Computed values

BeCH4Cl2 (space group Ama2, No. 40) | r2SCAN+D3 | average volume per atom: 14 Å3/atom
Li2BeH4 (space group Pmn21, No. 31) | r2SCAN meta-GGA | average volume per atom: 9 Å3/atom [measured: Li2BeH4 (P21/c): volume = 8.76 Å³/atom (293 K, diffraction)]